According to optB86b-vdW, cubic boron arsenide in F-43m, cubic has a stiffness matrix element C33 of 269 GPa, a stiffness matrix element C44 of 146 GPa and a stiffness matrix element C66 of 146 GPa. Experimentally, BAs (F-43m) has a C44 of 149 GPa (cubic, single crystal, 298 K). According to revPBE+D3, α-beryllium oxide has a formation energy from the elements of -2.6 eV per atom. Experiment gives it a formation enthalpy of -609.6 kJ/mol, or -3.159 eV/atom (wurtzite, 298 K). According to vdW-DF2, B2 RuZr in Pm-3m, cubic has a formation energy from the elements of -0.7 eV per atom. Measurements on it find a formation enthalpy of -137 kJ/mol, or -0.712 eV/atom (calorimetry). According to optB86b-vdW, InKSe2 in C2/c, monoclinic has an atomic volume of 32 Å³/atom. Experimentally, InKSe2 (C2/c) has a volume of 31.17 Å³/atom (diffraction). At the DFT (PBEsol) level, Mg3Al2Si3O12 in Ia-3d shows an atomic volume of 9 Å³/atom. Experimentally, it has a volume of 9.36 Å³/atom (100 K, diffraction). According to DFT (r2SCAN), silver orthoperiodate in R-3c, rhombohedral has a cell parameter a of 5.900 Å and a lattice parameter c of 32.557 Å. Measurements on Ag5IO6 (R-3c) find a = 5.937, c = 32.147 Å (diffraction). At the DFT (r2SCAN) level, grossite calcium dialuminate shows a cell parameter a of 12.855 Å, a b lattice parameter of 8.876 Å, a lattice parameter c of 5.449 Å and a beta of 106.51 deg. Measurements on it find a = 12.886, b = 8.883, c = 5.442 Å (295 K, powder X-ray diffraction, on the paper's own axes). At the r²SCANh level, zircon-type lutetium orthovanadate (using the r²SCAN-relaxed structure) shows a calculated minimum direct band gap of 4.19 eV. Experiment gives it a band gap of 3.79 eV (normal-incidence reflectance maximum). At the DFT (LDA) level, garnet-type Al2Co3O12Si3 shows a stiffness matrix element C33 of 324 GPa, a stiffness matrix element C44 of 90.5 GPa and a stiffness matrix element C66 of 90.5 GPa. At the HSE06+D3 level, FeLa4Sb2Se10 in Pbcm, orthorhombic (remark: D3 may have made this false) shows a spin moment per Fe atom of 3.39 Bohr magnetons. At the DFT (r2SCAN) level, K2CuGa3Se6 in C2/c shows a formation energy from the elements of -1.0 eV per atom. At the PET-OMat (a learned potential that was trained on PBE), at its own relaxed structure and not DFT's level, Pb3Sc5 in P63/mcm, hexagonal shows a formation energy from the elements of -0.5 eV per atom. In the lab, it shows a formation enthalpy of -490 kJ/mol, or -0.635 eV per atom (give or take 0.03, by direct synthesis calorimetry).